DFT results

B2 YZn (space group Pm-3m), +3% uniaxial strain along [001] by DFT-PBEsol => resistivity times mean free path, ρλ (in the basal plane) 12.92 10⁻¹⁶ Ω m², resistivity times mean free path, ρλ (along c) 8.807 10⁻¹⁶ Ω m², energy relative to the unstrained cell 2.685 meV/atom, uniaxial stress, positive in tension 1.424 GPa
half-Heusler LiMgN by DFT (LDA) => calculated smallest direct gap 2.737 eV; vs experimental value: LiMgN (alloy, Fm-3m): band gap 3.3 eV
CoAl (space group Pm-3m, cubic), constrained to the IrAl lattice by DFT-PBEsol => mean distance to the nearest neighbour 2.589 Å, mean distance from the Co site to its 8 nearest neighbours 2.589 Å
alpha-LaC2, pressure: 12 GPa by DFT-PBE => volume 15.4 Å³ per atom; vs experimental value: LaC2 (I4/mmm) at ambient pressure: volume 16.95 Å³/atom (diffraction)
Ca2N (space group R-3m, rhombohedral), pressure: 3 GPa by DFT-PBE => calculated band gap 0.00 eV
GeCoSi (space group F-43m, cubic) by DFT (LDA) => density of states within about 0.2 eV of the Fermi level 0.419 states/eV per atom, mean Fermi velocity 6.653 10⁵ m/s
rhombohedral SnTe by PET-OMAD-S (machine-learned potential) => elastic constant C44 42.94 GPa, Poisson's ratio (Hill average) 0.286, longitudinal speed of sound in a polycrystal 3.308 km/s, transverse speed of sound in a polycrystal 1.811 km/s, elastic Debye temperature 191.5 K; vs experimental value: SnTe (Fm-3m): Poisson's ratio 0.3 (ultrasonic pulse echo), longitudinal speed of sound 3250 m/s (ultrasonic pulse echo), transverse speed of sound 1750 m/s, or 1.75 km/s (ultrasonic pulse echo); SnTe (cubic NaCl, Fm-3m): Debye temperature 175 K (calorimetric, three-dimensional Debye fit, 50 K to room temperature)
T2-MgAl2C2, under uniaxial strain of -1% in the [11-20] direction by PBEsol on HSE06 bands + spin-orbit coupling => electron mobility at 300 K (mean over directions) 223.8 cm²/(V s), electron mobility at 300 K (along the stress) 216.5 cm²/(V s), electron mobility at 300 K (across the stress, on average) 227.6 cm²/(V s), hole mobility at 300 K (mean over directions) 57.52 cm²/(V s), hole mobility at 300 K (along the stress) 26.59 cm²/(V s), hole mobility at 300 K (across the stress, on average) 72.98 cm²/(V s)